compound & symmetry & system & functional & remark & result & experimental value \\
\hline
La2AuAgSb4 & P-4m2 & - & PET-OMat-S (machine-learned potential) & - & ΔHf -0.76 eV/atom & - \\
BaGeO₆Zr₂ & Pmm2 & - & GGA-PBEsol & - & ΔHf -2.87 eV/atom & - \\
AsGa₂In₂P₃ & R3m & - & r²SCAN & - & ΔHf -0.38 eV/atom & - \\
In2GeSiO7 & Cm & -2% biaxial strain in the (001) plane & PBE+D3 & - & electron effective mass m* 0.30 m_0 & - \\
BiO₄P & Cmcm & - & LAK & - & ΔHf -2.19 eV/atom & BiO4P (monoclinic, P21/c): formation enthalpy = -1173 kJ/mol, or -2.026 eV/atom \\
AlCu₂InO₅ & P6₃/mmc & - & GGA-PBEsol & - & ΔHf -1.43 eV/atom & - \\
Al₆MoO₁₂ & R-3 & - & GGA-PBEsol & - & volume 9.1 Å3/atom & - \\
δ′-NNb & P6₃/mmc & - & GGA-PBE & doubtful & mean Fermi velocity ⟨vF⟩ 4.014 10⁵ m/s & - \\
AuPd & R-3m & (10-10) plane strained biaxially by -0.5% & r2SCAN+rVV10 & - & N(E) within ~0.2 eV of EF 0.578 states/eV per atom; mean Fermi velocity ⟨vF⟩ 5.492 10⁵ m/s; energy relative to the unstrained structure 0.593 meV per atom; ⟨σ∥⟩ (tension positive) -1.172 GPa & - \\
Ge₄Ni₃Pt & P4/mmm & - & LDA & - & N(E) within ~0.2 eV of EF 0.537 states/eV per atom & - \\
HfN₄Nb₃ & P-6m2 & -2.25% equibiaxial strain in (10-10), other strain components zero & GGA-PBEsol & - & ⟨dNN⟩ 2.156 Å; d_min(Hf–first shell) 2.192 Å; longest Hf–X distance (X = first-shell neighbor) 2.202 Å & - \\
Hf₂N₅Ti₃ & Immm & +1.6% equibiaxial strain in (001), other strain components zero & CHGNet 0.3.0 (machine-learned potential) & - & energy relative to the unstrained structure 7.725 meV per atom; ⟨σ∥⟩ (tension positive) 7.232 GPa & - \\
AuO₂V & R-3m & - & MACE-MPA-0 (machine-learned potential) & - & lowest zone-center optical phonon frequency (negative if imaginary) 25.66 1/cm & - \\
pyrochlore La₂O₇Ti₂ & Fd-3m & (001) plane strained biaxially by -1% & GGA-PBEsol & - & D_calc 5.857 g/cm^3; ⟨dNN⟩ 2.045 Å; d_min(Ti–first shell) 1.966 Å; longest Ti–X distance (X = first-shell neighbor) 1.980 Å; out-of-plane strain normal to (001) 0.890 % & unstrained La2O7Ti2 (monoclinic layered perovskite, P21): density = 5.78 g/cm³ (theoretical density from unit cell) \\
S₄SnTi & Imma & - & SevenNet-l3i5 (machine-learned potential) & - & ΔHf -0.81 eV/atom & - \\
Al₃InP₄ & P3m1 & (11-20) plane strained biaxially by +2% & GGA-PBE & - & direction-averaged hole mass mh (harmonic mean) 0.345 m_0; energy relative to the unstrained structure 8.313 meV per atom; ⟨σ∥⟩ (tension positive) 3.025 GPa & - \\
Ge₄Pd₂PtRu & Pm & - & GGA-PBEsol & - & volume 15.6 Å3/atom & - \\
CSi & P6₃mc & (0001) plane strained biaxially by -1% & Tersoff (force field) & - & volume 10.2 Å3/atom & unstrained CSi (24-layer polytype, R3m): volume = 10.37 Å³/atom (diffraction) \\
Fe₅MnSe₆ & P-3m1 & (0001) plane strained biaxially by +1.2% & LDA & - & volume 13.8 Å3/atom & - \\
FeMnNi₅Pt & P4/mmm & (100) plane strained biaxially by -1.5% & BLYP & - & net spin moment 1.22 Bohr magnetons per atom & - \\
NiVZn & Imm2 & constrained to the VNiAg lattice & GGA-PBEsol & doubtful & net spin moment 0.08 Bohr magnetons per atom & - \\
Ge₂PbSe₃ & P-3m1 & (0001) plane strained biaxially by +0.8% & GGA-PBE & doubtful: the gap is so narrow that the bands may be crossed or inverted & computed energy band gap 0.07 eV & - \\
Al₁₂GdPb₁₆ & I-43m & - & PBE+U & - & volume 26.4 Å3/atom & - \\
OSn & Pmn2₁ & - & r2SCAN0 & - & computed energy band gap 2.95 eV & OSn (P4/nmm): band gap = 0.7 eV (indirect, approximate) \\
beta-NOTa & P2₁/c & -2.4% uniaxial strain parallel to [001] & CHGNet 0.3.0 (machine-learned potential) & without LO-TO splitting & highest optical phonon frequency at Γ 704 1/cm & unstrained NOTa (P21/c): highest zone-centre phonon = 835 cm⁻¹ (powder, Raman at ambient conditions) \\
MnTe & P63/mmc & - & PW91 & not the ground state & net spin moment 1.86 Bohr magnetons per atom & - \\
Ag & - & P = 3 GPa & WC & - & N(E) within ~0.2 eV of EF 0.259 states/eV per atom; mean Fermi velocity ⟨vF⟩ 14.31 10⁵ m/s & - \\
Br₄GeSn & P4/nmm & - & rVV10 & - & lowest zone-center optical phonon frequency (negative if imaginary) -67.05 1/cm & - \\
AsGa₃PSb & P3m1 & - & SCAN & - & computed energy band gap 0.00 eV & - \\
tetragonal LaO₄V & - & +3% equibiaxial strain in (100), other strain components zero & LDA & - & electron effective mass m* 1.08 m_0 & - \\
GeSiSn₂ & R3m & +3.6% equibiaxial strain in (0001), other strain components zero & GGA-PBEsol & - & energy relative to the unstrained structure 29.20 meV per atom; ⟨σ∥⟩ (tension positive) 4.141 GPa & - \\
Mn6CuZnN2 & P4/mmm & - & SevenNet-0 (machine-learned potential) & - & lowest zone-center optical phonon frequency (negative if imaginary) 53.04 1/cm & - \\